DFT results

At the GAM level, Al3BP2As2 (R3m, no. 160) shows a calculated widest gap near the Fermi level of 0.742 eV and a calculated gap between filled and empty levels of 0.742 eV.
At the HSE06 level, the magnesium zinc selenide Mg3Zn4Se7 (R3m, no. 160) shows a calculated widest gap near the Fermi level of 2.656 eV and a calculated gap between filled and empty levels of 2.656 eV.
According to r2SCAN+D3(BJ), aluminum on the gallium site (Al_Ga) (site 2 of 2) in indium gallium phosphide In5Ga2P7 (R3m, no. 160) (1 in 6) has a calculated widest gap near the Fermi level of 1.052 eV and a calculated gap between filled and empty levels of 1.052 eV.
According to revPBE0, carbon on the nitrogen site (C_N) (next to 4 In and 2 Sc) in scandium indium aluminum nitride Sc3In2AlN6 (P2/m, no. 10) (8.33% C) has a calculated widest gap near the Fermi level of 0.711 eV, a calculated gap between filled and empty levels of 0.000 eV, a net spin moment of the cell of 1 μB and a largest spin moment on one atom of 0.310 μB.
At the HSE06 level, the cadmium zinc oxide CdZn7O8 (P3m1, no. 156) shows a calculated widest gap near the Fermi level of 1.683 eV and a calculated gap between filled and empty levels of 1.683 eV.
In the lab, GeS0.25Se0.75 (alloy, Pnma) shows a band gap of 1.27 eV (nanostructure, diffuse reflectance). At the HSEsol level, a neutral sulfur vacancy defect (Vac_S) (site 1 of 2) in Ge4SSe3 (Pm, no. 6) (32-atom cell) shows a calculated widest gap near the Fermi level of 0.842 eV and a calculated gap between filled and empty levels of 0.842 eV.
At the HSEsol level, a neutral hafnium vacancy defect (Vac_Hf) (next to 6 S) in Sn3Hf2S4Se6 (P3m1, no. 156) (45-atom cell) shows a calculated widest gap near the Fermi level of 0.259 eV and a calculated gap between filled and empty levels of 0.259 eV.
Measurements on undoped NbScO4 (monoclinic wolframite-type, P2/c) find a band gap of 4.8 eV (powder, UV-vis diffuse reflectance). According to HSE06, erbium on the niobium site (Er_Nb) in wolframite-type NbScO4 (1 in 4) (remark: doubtful) has a calculated widest gap near the Fermi level of 3.422 eV.